Calculated properties

* orthorhombic Al5Sb3Te3 (space group Pmm2, #25): r²SCAN and r²SCAN+rVV10 refractive index for light polarized along the a axis 2.914, refractive index n_b (E ∥ b) 2.919, n (E ∥ c) 2.908
* C2H6KN4O4P (space group Fdd2): r²SCAN and r²SCAN+rVV10 refractive index for light polarized along the a axis 1.591, refractive index n_b (E ∥ b) 1.665, n (E ∥ c) 1.536
* orthorhombic K2SrCdSb2 (space group Pmc2_1, #26): r²SCAN and r²SCAN+rVV10 refractive index for light polarized along the a axis 3.066, refractive index n_b (E ∥ b) 2.698, n (E ∥ c) 3.029
* orthorhombic ScAlTe3 (space group Ama2, #40): r²SCAN and r²SCAN+rVV10 refractive index for light polarized along the a axis 2.963, refractive index n_b (E ∥ b) 2.380, n (E ∥ c) 2.959
* tetragonal Sr4BiPO (space group I4mm, #107): r2SCAN refractive index for light polarized perpendicular to the c axis 2.708, n (E ∥ c) 2.614
* wurtzite LaN: r2SCAN refractive index for light polarized perpendicular to the c axis 2.569, n (E ∥ c) 2.538
* orthorhombic CaH4C4O6 (space group C222_1, #20): r2SCAN refractive index for light polarized along the a axis 1.708, refractive index n_b (E ∥ b) 1.678, n (E ∥ c) 1.549
* rhombohedral CsGeBr3 (space group R3m): r²SCAN and r²SCAN+rVV10 refractive index for light polarized perpendicular to the c axis 2.261, n (E ∥ c) 2.234
* Cd4ZnSe5 (space group R3m): r²SCAN and r²SCAN+rVV10 refractive index for light polarized perpendicular to the c axis 2.557, n (E ∥ c) 2.565
* orthorhombic Cu2ZnSiSe2S2 (space group Fmm2, #42): r2SCAN refractive index for light polarized along the a axis 2.663, refractive index n_b (E ∥ b) 2.744, n (E ∥ c) 2.788
* chalcopyrite AgGaSe2 (space group I-42d): r²SCAN and r²SCAN+rVV10 refractive index for light polarized perpendicular to the c axis 2.793, n (E ∥ c) 2.763 [observed: refractive index 2.7044 (at 1045 nm, in the basal plane), refractive index 2.68 (single crystal, at 1060 nm, along c, 293 K)]
* Ag2AlSbTe4 (space group I-4): r²SCAN and r²SCAN+rVV10 refractive index for light polarized perpendicular to the c axis 3.290, n (E ∥ c) 3.333
* trigonal ordered Mg0.125Zn0.875O (space group P3m1, #156): r2SCAN refractive index for light polarized perpendicular to the c axis 2.010, n (E ∥ c) 2.023
* trigonal BaSnTeO6 (space group P312, #149): r2SCAN refractive index for light polarized perpendicular to the c axis 1.838, n (E ∥ c) 1.710
* orthorhombic CsTaB2O6 (space group Pmn2_1, #31): r2SCAN refractive index for light polarized along the a axis 1.778, refractive index n_b (E ∥ b) 1.797, n (E ∥ c) 1.800
* rhombohedral CdSe (space group R3m, #160): r2SCAN refractive index for light polarized perpendicular to the c axis 2.529, n (E ∥ c) 2.539 [observed: CdSe (P63mc): refractive index 2.4682 (at 2000 nm, in the basal plane, 295 K, minimum deviation), refractive index 2.4873 (at 2000 nm, along c, 295 K, minimum deviation)]
* monoclinic SbO2F (space group Cc, #9): r2SCAN refractive index n_b (E ∥ b) 1.851, index of refraction (polarization at polar angle 52° from z, azimuth 180° from x) 1.858, index of refraction (polarization at polar angle 38° from z, azimuth 0° from x) 1.975
* monoclinic Ag2Mo3Te3O16 (space group C2, #5): r2SCAN refractive index n_b (E ∥ b) 2.136, index of refraction (polarization at polar angle 50° from z, azimuth 0° from x) 2.176, index of refraction (polarization at polar angle 40° from z, azimuth 180° from x) 2.262
* hexagonal Ba3ZnTiWO9 (space group P6_3mc, #186): r2SCAN refractive index for light polarized perpendicular to the c axis 2.080, n (E ∥ c) 2.105
* triclinic GaPSe2S2 (space group P1, #1): r2SCAN index of refraction (polarization at polar angle 65° from z, azimuth −91° from x) 2.406, index of refraction (polarization at polar angle 76° from z, azimuth 6° from x) 2.435, index of refraction (polarization at polar angle 29° from z, azimuth 123° from x) 2.515
* BaAlF5 (space group P212121): r2SCAN refractive index for light polarized along the a axis 1.479, refractive index n_b (E ∥ b) 1.489, n (E ∥ c) 1.494
* orthorhombic Ba2Lu2O5 (space group Ima2, #46): r2SCAN refractive index for light polarized along the a axis 1.947, refractive index n_b (E ∥ b) 1.951, n (E ∥ c) 1.941
* orthorhombic ordered Cd0.5Zn0.5Se (space group Pmn2_1, #31): r²SCAN and r²SCAN+rVV10 refractive index for light polarized along the a axis 2.510, refractive index n_b (E ∥ b) 2.539, n (E ∥ c) 2.528
* trigonal BiTeI (space group P3m1, #156): r²SCAN and r²SCAN+rVV10 refractive index for light polarized perpendicular to the c axis 3.471, n (E ∥ c) 2.709